CaGeO3 (P-1): theory against experiment

Bulk modulus
- calculated, r2SCAN meta-GGA: 74 GPa
- expt.: 82 GPa (wollastonite)

Transverse speed of sound
- calculated, r2SCAN meta-GGA: 3.01 km/s
- calculated, r²SCAN, from the elastic constants: 3.01 km/s
- expt.: 3.31 km/s (wollastonite)

Volume
- calculated, r2SCAN meta-GGA: 13.49 Å³/atom
- calculated, HSE06 hybrid DFT: 13.68 Å³/atom
- expt.: 14.31 Å³/atom (diffraction)

Longitudinal speed of sound
- calculated, r2SCAN meta-GGA: 5.55 km/s
- calculated, r²SCAN, from the elastic constants: 5.55 km/s
- expt.: 6.01 km/s (wollastonite)

Formation energy
- calculated, HSE06 hybrid DFT: -2.376 eV/atom
- calculated, r2SCAN meta-GGA: -2.515 eV/atom
- expt.: -1280 kJ/mol, or -2.66 eV/atom (formation enthalpy, 298 K, thermochemical tables)

Density
- calculated, HSE06 hybrid DFT: 3.9 g/cm³
- calculated, r2SCAN meta-GGA: 3.96 g/cm³
- expt.: 3.75 g/cm³ (wollastonite type)